HSE06@PBE gives InAlSeTe (#156) (under biaxial strain of +0.8% in the (0001) plane) a theoretical band gap E<sub>g</sub> of 1.00 eV.

optB86b-vdW predicts that Sn<sub>2</sub>SSe<sub>3</sub> (#6) (uniaxial strain ∥ [001]: +2.4%) has a cell volume per atom of 25.6 Å3/atom.

DFT (PBEsol) gives YSc<sub>2</sub>InN<sub>4</sub> (#8) (under uniaxial strain of +1.5% in the [100] direction, other dimensions fixed) (remark: doubtful) a conduction-band effective mass of 0.41 mₑ.

DFT (PBEsol) predicts that TaN (P63mc) has a cell volume per atom of 12.8 Å3/atom. Experiment gives TaN (P6/mmm) a volume of 11.28 Å³/atom (diffraction).

DFT (r2SCAN) gives Cs2AuInI6 (P4/mmm) an average DOS within approximately ±0.2 eV of the Fermi level of 0.108 states/eV per atom.

DFT (PBE) gives rock-salt zirconium monosulfide (#225) a cell volume per atom of 17.9 Å3/atom. Experimentally, ZrS (P4/nmm) has a volume of 19.88 Å³/atom (diffraction).

PET-OMAD-S (machine-learned potential) gives PtCu<sub>2</sub> (#225) an elastic modulus C<sub>11</sub> of 129.4 GPa, an elastic modulus C<sub>12</sub> of 145.0 GPa and an elastic modulus C<sub>44</sub> of -7.37 GPa.

HSEsol gives Cs3CoF6 (Fm-3m) (remark: not the ground state) a theoretical band gap E<sub>g</sub> of 0.00 eV.

PBE+U gives AgCuVO<sub>3</sub> (#52) a maximum atom-resolved spin moment of 1.260 Bohr magnetons.

PET-OMat-S (machine-learned potential) predicts that RuCoPtSi<sub>6</sub> (#156) has an E<sub>form</sub> of -0.40 eV atom⁻¹.

DFT (r2SCAN) gives ZrCo<sub>6</sub>Ge<sub>6</sub> (#191) an average DOS within approximately ±0.4 eV of the Fermi level of 0.620 states/eV per atom.

DFT (r2SCAN) predicts that iron ditelluride (#164) (remark: doubtful: it includes the strain energy of another functional's geometry) has an E<sub>form</sub> of 0.03 eV atom⁻¹. In the lab, FeTe2 (Pnnm) shows a formation enthalpy of -17.2 kcal/mol (298 K).

DFT (PBE) predicts that Al<sub>2</sub>PN (#115) (in the Ga<sub>2</sub>PN lattice) (remark: doubtful: differences from other cells or methods may come from unequal k-meshes, smearings or other settings) has an elastic modulus C<sub>44</sub> of 84.05 GPa.

DFT (PBE) predicts that MnZnO2 (Pmc21) (-3% biaxial strain in the (001) plane) has a magnetization M of 1.25 μ_B/atom.

MACE-MPA-0 (machine-learned potential) predicts that Mn<sub>5</sub>S<sub>4</sub>Se (#8) has a bulk modulus of 31 GPa.

DFT (PBE) predicts that a sheet of AsSbSeTe2 has a lowest zone-center optical phonon frequency (negative if imaginary) of 44.15 cm⁻¹.

HSE06@PBE predicts that Zn<sub>2</sub>SSe (#115) (+3% biaxial strain parallel to (001), zero out-of-plane strain) has a theoretical band gap E<sub>g</sub> of 2.24 eV.

PBE+D3(BJ) predicts that Hf<sub>3</sub>ZrSe<sub>5</sub>Te<sub>3</sub> (#6) has an E<sub>form</sub> of -1.14 eV atom⁻¹.

PBE+D3(BJ) gives MgHgSe<sub>2</sub> (#187) an E<sub>form</sub> of -0.55 eV atom⁻¹.

DFT (PBE) predicts that YScO3 (R3c) has an E<sub>form</sub> of -3.55 eV atom⁻¹.

DFT (r2SCAN) predicts that a sheet of Hf2ZrS2Se4 (+2.25% uniaxial strain in its plane, at right angles to a shortest lattice vector, other dimensions held) (remark: without LO-TO splitting) has a highest-frequency Γ mode without LO–TO splitting of 297 cm⁻¹.

DFT (PBE) predicts that TiSiC2 (Cm) (+0.8% biaxial strain in the (001) plane) has a theoretical band gap E<sub>g</sub> of 0.97 eV.

WC predicts that HfTi3Si4 (P21/m) (P21/m order with 30% unlike pairs) (remark: doubtful: it includes the strain energy of another functional's geometry) has an energy relative to the Pm ordering of 2.920 meV atom⁻¹.

GW (G₀W₀@PBEsol) predicts that trigonal Te (P3121) (+1% biaxial strain in the (0001) plane, other dimensions held) has a theoretical minimum direct band gap of 0.510 eV. Measurements on unstrained Te (P3121) find a band gap of 0.34 eV (bulk).

DFT (PBEsol) gives SnSi<sub>6</sub>C<sub>7</sub> (#160) (uniaxial strain ∥ [0001]: +1.2%) a strain energy per atom of 2.382 meV atom⁻¹ and a longitudinal stress in uniaxial tension (+) or compression (−) of 5.777 GPa.

DFT (r2SCAN) gives YScAl<sub>2</sub>O<sub>6</sub> (#164) a theoretical minimum direct band gap of 4.981 eV.

DFT (PBE) gives In<sub>2</sub>GaAlO<sub>4</sub> (#162) (under biaxial strain of -1% in the (0001) plane) (remark: doubtful) an average DOS within approximately ±0.4 eV of the Fermi level of 0.039 states/eV per atom.

vdW-DF predicts that ZrPt<sub>2</sub>Se<sub>6</sub> (#164) (under biaxial strain of -2.4% in the (0001) plane) has an average DOS within approximately ±0.2 eV of the Fermi level of 0.124 states/eV per atom.

MACE-MPA-0 (machine-learned potential) gives SrAg<sub>4</sub>PbO<sub>4</sub> (#5) (under biaxial strain of +1.5% in the (010) plane) a strain energy per atom of 2.014 meV atom⁻¹ and a mean in-plane stress (negative in compression) of 1.140 GPa.

SevenNet-0 (machine-learned potential) gives Au<sub>2</sub>In<sub>6</sub>Sn (#164) an E<sub>form</sub> of -0.17 eV atom⁻¹.

TPSS gives 39R-carborundum (remark: doubtful: it includes the strain energy of another functional's geometry) an E<sub>form</sub> of -0.37 eV atom⁻¹. In the lab, SiC (cubic, beta, F-43m) shows a formation enthalpy of -65.3 kJ/mol (298.15 K).

DFT (PBEsol) gives Li<sub>2</sub>VSe<sub>2</sub> (#23) a magnetization M of 0.48 μ_B/atom.